Computed values

1. γ-titanium monoaluminide: rVV10 aggregate shear modulus 70.9 GPa, isotropic Young's modulus 177 GPa, Poisson's ratio (polycrystalline average) 0.248, elastic constant C11 208 GPa, elastic constant C12 57.6 GPa, elastic constant C13 88.1 GPa; vs experiment: TiAl (γ, P4/mmm): shear modulus = 70.1 GPa, Young's modulus = 170 GPa (approximate value), Poisson's ratio = 0.238
2. B2 CoAl in Pm-3m: AM05 aggregate shear modulus 131 GPa, isotropic Young's modulus 320 GPa, Poisson's ratio (polycrystalline average) 0.226, elastic constant C11 328 GPa, elastic constant C12 128 GPa, elastic constant C13 128 GPa; vs experiment: Young's modulus = 294 GPa (B2)
3. cadmium selenochromite spinel: vdW-DF2 aggregate shear modulus 23.2 GPa, isotropic Young's modulus 61.2 GPa, Poisson's ratio (polycrystalline average) 0.318, elastic constant C11 76.4 GPa, elastic constant C12 46.0 GPa, elastic constant C13 46.0 GPa
4. NaCl-type ytterbium(II) sulfide: vdW-DF-cx aggregate shear modulus 56.5 GPa, isotropic Young's modulus 134 GPa, Poisson's ratio (polycrystalline average) 0.183, elastic constant C11 195 GPa, elastic constant C12 8.1 GPa, elastic constant C13 8.1 GPa
5. argutite (germanium(IV) oxide): rVV10 aggregate shear modulus 114 GPa, isotropic Young's modulus 288 GPa, Poisson's ratio (polycrystalline average) 0.258, elastic constant C11 247 GPa, elastic constant C12 152 GPa, elastic constant C13 144 GPa; vs experiment: shear modulus = 150 GPa (tetragonal, isotropic average), Young's modulus = 378 GPa (tetragonal, isotropic average), Poisson's ratio = 0.256 (rutile, 293 K, Hill average of single-crystal elastic constants, ultrasonic pulse), C11 = 337.2 GPa (single crystal, ultrasonics), C12 = 188.2 GPa (rutile structure, 298 K), C13 = 187.4 GPa (single crystal, ultrasonics)
6. rock salt barium monosulfide: SCAN aggregate shear modulus 26.0 GPa, isotropic Young's modulus 65.5 GPa, Poisson's ratio (polycrystalline average) 0.258, elastic constant C11 101 GPa, elastic constant C12 17.3 GPa, elastic constant C13 17.3 GPa
7. rock-salt TaC in Fm-3m: revPBE aggregate shear modulus 215 GPa, isotropic Young's modulus 526 GPa, Poisson's ratio (polycrystalline average) 0.224, elastic constant C11 704 GPa, elastic constant C12 124 GPa, elastic constant C13 124 GPa; vs experiment: shear modulus = 221 GPa, Young's modulus = 560 GPa, Poisson's ratio = 0.24 (298 K), C11 = 595 GPa (B1, single crystal, ultrasonics), C12 = 150 GPa (B1, single crystal, neutron data)
8. rock salt strontium monoselenide in Fm-3m: r²SCAN aggregate shear modulus 29.9 GPa, isotropic Young's modulus 73.4 GPa, Poisson's ratio (polycrystalline average) 0.226, elastic constant C11 103 GPa, elastic constant C12 15.4 GPa, elastic constant C13 15.4 GPa
9. orthorhombic Be₄Si₂O₇(OH)₂ in Cmc2₁: BLYP aggregate shear modulus 73.9 GPa, isotropic Young's modulus 170 GPa, Poisson's ratio (polycrystalline average) 0.152, elastic constant C11 234 GPa, elastic constant C12 25.5 GPa, elastic constant C13 31.4 GPa
10. rhombohedral Na₃Li(SO₄)₂·6H₂O in R3c: rVV10 aggregate shear modulus 16.4 GPa, isotropic Young's modulus 42.7 GPa, Poisson's ratio (polycrystalline average) 0.301, elastic constant C11 59.6 GPa, elastic constant C12 24.4 GPa, elastic constant C13 23.4 GPa
11. 211 MAX phase Nb₂AlC: r2SCAN0 aggregate shear modulus 112 GPa, isotropic Young's modulus 281 GPa, Poisson's ratio (polycrystalline average) 0.255, elastic constant C11 308 GPa, elastic constant C12 135 GPa, elastic constant C13 126 GPa; vs experiment: shear modulus = 117 GPa (polycrystal, ultrasonic speeds of sound), Young's modulus = 286 GPa, Poisson's ratio = 0.21
12. YB6 in Pm-3m: HSE06+D3 aggregate shear modulus 86.3 GPa, isotropic Young's modulus 225 GPa, Poisson's ratio (polycrystalline average) 0.301, elastic constant C11 509 GPa, elastic constant C12 27.8 GPa, elastic constant C13 27.8 GPa; vs experiment: Young's modulus = 383 GPa